Q: What does MACE-MPA-0 (machine-learned potential) give for LaNi₃B₂ (space group P6/mmm, hexagonal)?
A: The volume is 12.0 Å³/atom.

Q: What does PBE give for NaNd₄Fe₁₀As₁₀ (space group I4/m, tetragonal)?
A: The volume is 16.6 Å³/atom.

Q: What does PBEsol give for ScGaAl₂N₄ (space group Cm, monoclinic) (biaxial ε∥ = +1.6%, (010) plane)?
A: The volume is 12.0 Å³/atom.

Q: What does GFN1-xTB (tight binding) give for Ga₃PAs₂ (space group I4̄m2, tetragonal)?
A: The volume is 23.5 Å³/atom.

Task: estimate the SCAN result for Hg₇SeSTe₅ (space group Cm, monoclinic) (biaxial ε∥ = -0.75%, (001) plane).
Answer: volume 31.8 Å³/atom

Task: estimate the PET-OMat-S (machine-learned potential) result for YSc₂Al₂N₅ (space group R3̄m, rhombohedral).
Answer: volume 10.9 Å³/atom

Task: estimate the optB88-vdW result for tungsten trisulfide (space group P4̄2₁m, tetragonal).
Answer: volume 31.2 Å³/atom

Q: What does PET-OMat-S+D3(BJ) (machine-learned potential) give for CsKSn₂Cl₆ (space group P4/mmm, tetragonal)?
A: The volume is 34.0 Å³/atom.

Q: What does PBEsol give for Pt₃Zn₃Sn₂ (space group Pmm2, orthorhombic) (ε_[100] = -2%, uniaxial)?
A: The volume is 16.3 Å³/atom.

Q: What does PBE+U give for Gd₂Mn₁₂Co₅ (space group R3̄m, rhombohedral)?
A: The volume is 13.3 Å³/atom.

Q: What does PBE give for SrTi₂SnO₆ (space group Fm3̄m, cubic)?
A: The volume is 12.2 Å³/atom.

Task: estimate the PBE result for Nb₇Co₆ (space group R3̄m, rhombohedral) (biaxial ε∥ = +0.75%, (0001) plane).
Answer: volume 14.4 Å³/atom

Q: What does LDA give for titanium monosilicide (space group Cmmm, orthorhombic)?
A: The volume is 13.8 Å³/atom.

Q: What does MACE-MPA-0 (machine-learned potential) give for Cu₄In₃GaO₈ (space group P2/m, monoclinic)?
A: The volume is 13.6 Å³/atom.

Q: What does GFN1-xTB (tight binding) give for GeSi4C (space group P3m1) (+1% biaxial strain in the (0001) plane)?
A: The volume is 18.9 Å³/atom.

Q: What does EAM (force field) give for Fe3Pd4Pt (space group I4/mmm)?
A: The volume is 13.6 Å³/atom.

Task: estimate the r2SCAN result for MoSiC₂ (space group P3m1, trigonal).
Answer: volume 11.6 Å³/atom

Task: estimate the PBEsol result for In2AsSb (space group Pmm2).
Answer: volume 31.3 Å³/atom

Task: estimate the MACE-MPA-0 (machine-learned potential) result for Bi₂TiFeO₆ (space group Amm2, orthorhombic) (biaxial ε∥ = -1.5%, (001) plane).
Answer: volume 15.7 Å³/atom

Task: estimate the PET-MAD-S 1.6 (machine-learned potential) result for Li4CaB2O6 (space group Pnnm) (-1.5% biaxial strain in the (100) plane).
Answer: volume 9.7 Å³/atom

Q: What does PBEsol give for InAlAsSb (space group P3m1, trigonal)?
A: The volume is 28.7 Å³/atom.

Task: estimate the PBE result for magnesium antimonide (space group Pn3̄m, cubic).
Answer: volume 29.7 Å³/atom
Experiment gives Mg3Sb2 (P-3m1) a volume of 26.18 Å³/atom (diffraction).

Task: estimate the PBE result for tantalum phosphide (space group P6̄m2, hexagonal).
Answer: volume 16.0 Å³/atom

Task: estimate the rVV10 result for Cu₂CdSiO₄ (space group P4mm, tetragonal).
Answer: volume 11.4 Å³/atom